Calculated properties

[GGA-PBEsol] AlIn3Sb2N2 [Cmm2, No. 35], at p = 3 GPa: cell volume per atom = 20.9 Å3/atom
[GGA-PBEsol] R-Nb2O5 [C2/m], +1.5% uniaxial strain along [010]: cell volume per atom = 14.0 Å3/atom [observed: unstrained Nb2O5 (C2/m): volume = 14.64 Å³/atom (diffraction)]
[r²SCAN+D3(BJ)] In2SeS [R3m, No. 160]: E_form = -0.70 eV atom⁻¹
[GGA-PBEsol] Y6InAlN8 [C2/m, No. 12], +1.5% strain applied along the [100] axis: unit cell dimension a = 22.00 Å, b = 3.371 Å, length of lattice vector c = 5.829 Å, calculated density = 6.073 g cm⁻³, mean nearest-neighbor separation = 2.335 Å, minimum distance from Al to its nearest neighbors = 2.211 Å
[HSE06@PBE] HfZrO4 [Pc, No. 7], -1% biaxial strain parallel to (100): computed Eg^dir = 5.871 eV
[HSE06+D3(BJ)-ATM] Ba2CaTi3O9 [Cmmm, No. 65], [001]–[100] shear strain: +3.6%: computed Eg = 3.20 eV
[GGA-PBE] HfZr2VO8 [Pmm2, No. 25]: largest on-site spin moment = 1.063 μB
[GGA-PBE] In4P2AsSb [Pmm2, No. 25], +2.25% strain along the [010] axis, no transverse cell relaxation: mean nearest-neighbor separation = 2.671 Å, minimum distance from Sb to its nearest neighbors = 2.828 Å, maximum first-shell bond length around antimony = 2.835 Å
[EAM (force field)] FePtNi2 [Pmm2, No. 25]: shear modulus (VRH average) = 53.35 GPa, polycrystalline Young's modulus (Hill) = 145.6 GPa, Poisson's ratio (Voigt–Reuss–Hill average) = 0.364, longitudinal sound speed in the polycrystalline material = 4.385 km/s, transverse sound velocity vt of the polycrystalline aggregate = 2.024 km/s, ΘD (elastic) = 298.7 K
[GGA-PBE] PbCdTe2 [R-3m]: bulk modulus = 42 GPa
[PBE0] Sr4GeBr4 [P-43m]: computed Eg = 1.28 eV
[PET-OMAD-S (machine-learned potential)] Ag2I3 [R-3c, No. 167]: E_form = -0.26 eV atom⁻¹
[GGA-PBE] NdCr2Fe10 [Immm, No. 71] (remark: 4f levels left out): computed lowest unoccupied minus highest occupied band energy on the Brillouin-zone sampling grid (can exceed the band gap, 0 if smaller than 0.1 eV) = 0.00 eV
[RPBE] Sr3NbTi2O9 [P4/mmm] (remark: doubtful: it includes the strain energy of another functional's geometry): E_form = -2.88 eV atom⁻¹
[DFT-LDA] TaWS2Se2 [P-6m2] (remark: doubtful: it includes the strain energy of another functional's geometry): E_form = -0.88 eV atom⁻¹
[TPSS] W2SSe3, sheet, +1.6% uniaxial strain in its plane, at right angles to a shortest lattice vector (remark: doubtful): E_vac − E_VBM = 5.45 eV